{"formula": "β-Sn₃N₄", "sg": "#176", "xc": "PET-MAD-S 1.6 (machine-learned potential)", "formation energy [eV per atom]": 0.20}
{"formula": "Mo2S3Se", "sg": "P3m1", "xc": "r2SCAN meta-GGA", "electron effective mass m* [m0]": 0.66}
{"formula": "InB₃N₄", "sg": "#160", "case": "at 3 GPa", "xc": "GGA-PBE", "average DOS within approximately ±0.2 eV of the Fermi level [states/eV per atom]": 0.134}
{"formula": "α-quartz SiO₂", "xc": "GW (G0W0 from PBE)", "calculated minimum direct band gap [eV]": 9.068, "experiment": "SiO2 (P42/mnm): optical gap 8.75 eV (single crystal, 290 K, optical absorption threshold)"}
{"formula": "Ba3Mo2O7", "sg": "I4/mmm", "xc": "r2SCAN meta-GGA", "remark": "doubtful: it includes the strain energy of another functional's geometry", "formation energy [eV per atom]": -2.65}
{"formula": "HfTi3O8", "sg": "C2/m", "case": "+1.5% shear strain between [100] and [010]", "xc": "GGA-PBEsol", "remark": "doubtful", "electron effective mass m* [m0]": 0.91}
{"formula": "IrNi₃Si₄", "sg": "#9", "xc": "PET-OMat-S (machine-learned potential)", "lowest zone-center optical phonon frequency (negative if imaginary) [cm⁻¹]": 78.08}
{"formula": "Pd₃Nb₂Se₈", "sg": "#55", "case": "-1.2% isotropic strain within the (010) plane", "xc": "GGA-PBE", "maximum first-shell bond length around selenium [angstrom]": 2.658, "out-of-plane strain ε⊥ for the (010) orientation [%]": 0.779}
{"formula": "MgCoO₂", "sg": "#166", "xc": "PET-OMat-S (machine-learned potential)", "remark": "without LO-TO splitting", "top zone-centre optical mode [cm⁻¹]": 542}
{"formula": "CoZn", "sg": "#187", "case": "+2.25% (0001) biaxial strain, out-of-plane dimension fixed", "xc": "GGA-PBEsol", "magnetic moment [μB per atom]": 0.64}
{"formula": "HgCdC₂O₆", "sg": "#148", "xc": "r2SCAN meta-GGA", "calculated VBM–CBM gap [eV]": 1.88}
{"formula": "ScRh", "sg": "#221", "case": "fixed YRh cell", "xc": "PET-OMat-S (machine-learned potential)", "modulus of rigidity (Hill average) [GPa]": 33.96, "E_Hill [GPa]": 85.51, "elastic stiffness constant C11 [GPa]": 134.7, "elastic stiffness constant C12 [GPa]": 21.35, "elastic stiffness constant C44 [GPa]": 23.79, "Hill-averaged Poisson ratio": 0.259}
{"formula": "Ti₃NiSi₄", "sg": "#6", "case": "at 7.5 GPa", "xc": "PET-OMat-S (machine-learned potential)", "mean atomic volume [Å^3/atom]": 13.4}
{"formula": "La₂AlNiO₆", "sg": "#123", "case": "-1% isotropic strain within the (001) plane", "xc": "GGA-PBEsol", "magnetic moment [μB per atom]": 0.02}
{"formula": "In₅GaN₅Sb", "sg": "#156", "xc": "r2SCAN meta-GGA", "average DOS within approximately ±0.4 eV of the Fermi level [states/eV per atom]": 0.118, "elastic stiffness constant C11 [GPa]": 156.2, "elastic stiffness constant C12 [GPa]": 76.49, "elastic stiffness constant C13 [GPa]": 30.84, "elastic stiffness constant C33 [GPa]": 86.02, "elastic stiffness constant C44 [GPa]": -51.71}
{"formula": "t-HfO₂", "xc": "r2SCAN meta-GGA", "elastic stiffness constant C33 [GPa]": 318.1, "elastic stiffness constant C44 [GPa]": 18.09, "Hill-averaged Poisson ratio": 0.356, "experiment": "HfO2 (phase not stated): Poisson's ratio 0.2"}
{"formula": "antifluorite Mg₂Si", "xc": "GGA-PBEsol", "modulus of rigidity (Hill average) [GPa]": 46.38, "E_Hill [GPa]": 109.3, "elastic stiffness constant C11 [GPa]": 119.3, "elastic stiffness constant C12 [GPa]": 25.32, "elastic stiffness constant C44 [GPa]": 45.99, "Hill-averaged Poisson ratio": 0.178, "experiment": "shear modulus 47.6 GPa (single crystal, isotropic average of measured single-crystal elastic constants), Young's modulus 120 GPa (antifluorite), C11 121 GPa (300 K), C12 22 GPa (single crystal, 298 K, adiabatic), C44 46.4 GPa (single crystal, 298 K, adiabatic), Poisson's ratio 0.18"}
{"formula": "ScBa₂TaO₆", "sg": "#25", "xc": "GGA-PBEsol", "remark": "doubtful", "harmonic average of the effective mass of holes over crystal directions [m0]": 1.600}
{"formula": "GaAlPSb", "sg": "R3m", "xc": "GGA-PBEsol", "mean atomic volume [Å^3/atom]": 24.5}
{"formula": "HfNb2MoN4", "sg": "Cm", "xc": "PET-MAD-S 1.6 (machine-learned potential)", "remark": "without LO-TO splitting", "top zone-centre optical mode [cm⁻¹]": 662}
{"formula": "MoReTe4", "sg": "P-6m2", "case": "at 2 GPa", "xc": "SCAN", "average DOS within approximately ±0.2 eV of the Fermi level [states/eV per atom]": 0.590}
{"formula": "Cr₂Tl", "sg": "#139", "case": "+0.5% uniaxial deformation along [001]", "xc": "DFT-LDA", "calculated VBM–CBM gap [eV]": 0.00}
{"formula": "Hf₂Ti₃N₅", "sg": "#166", "case": "+0.8% uniaxial deformation along [0001]", "xc": "GGA-PBEsol", "average transverse strain [%]": -0.225}
{"formula": "HfPtPd2Ge2", "sg": "P2/m", "xc": "PET-OMAD-S (machine-learned potential)", "remark": "without LO-TO splitting", "top zone-centre optical mode [cm⁻¹]": 222}
{"formula": "WMoN₂", "sg": "#156", "case": "-1.2% isotropic strain within the (0001) plane", "xc": "GGA-PBE", "calculated VBM–CBM gap [eV]": 0.00}
{"formula": "Chevrel-phase Mo₆TlS₈", "xc": "GGA-PBEsol", "formation energy [eV per atom]": -0.75}
{"formula": "Na₂Zn₂CSe", "sg": "#99", "xc": "PET-OMat-S (machine-learned potential)", "remark": "without LO-TO splitting", "top zone-centre optical mode [cm⁻¹]": 453}
{"formula": "PtPdNi₂Si₄", "sg": "#6", "case": "+2% (001) biaxial strain, out-of-plane dimension fixed", "xc": "GGA-PBE", "average DOS within approximately ±0.2 eV of the Fermi level [states/eV per atom]": 0.300, "elastic strain energy [meV/atom]": 11.75, "mean in-plane normal stress in the tension-positive convention [GPa]": 6.577}
{"formula": "NaCl-type LaTe", "case": "+1.5% (110) biaxial strain, out-of-plane dimension fixed", "xc": "WC", "average DOS within approximately ±0.2 eV of the Fermi level [states/eV per atom]": 0.696, "mean carrier speed at the Fermi energy [10⁵ m/s]": 6.574, "elastic strain energy [meV/atom]": 6.777, "mean in-plane normal stress in the tension-positive convention [GPa]": 1.976}
{"formula": "GeSi₃C₄", "sg": "#156", "case": "-0.75% uniaxial deformation along [0001]", "xc": "HSE06@PBE", "calculated VBM–CBM gap [eV]": 2.92}
{"formula": "wurtzite AlN", "xc": "PBEsol+D3", "B0 [GPa]": 201, "experiment": "bulk modulus 202 GPa (wurtzite)"}
{"formula": "YFeNi4O8", "sg": "F-43m", "xc": "GGA-PBE", "magnetic moment [μB per atom]": 0.07}